Sb₃N₅ [Cmcm], (001) surface plane, 15.6-Å-thick slab by PBEsol => electron affinity χ 5.51 eV
wurtzite GaP [P63mc] by PBEsol => unit-cell edge length a 3.831 Å, lattice parameter c 6.315 Å; vs expt.: GaP (P63mc): a = 3.842, c = 6.335 Å (nanostructure, synchrotron X-ray diffraction)
Bi3Se2S [P-3m1], (11-20) surface, 9.0 Å film by PBEsol => surface energy 0.42 J/m²
AlCu [R-3m], (11-20) surface, 8.3 Å film by LDA (remark: doubtful) => mean density of states in a window of roughly ±0.2 eV centred on E_F 0.460 states/eV per atom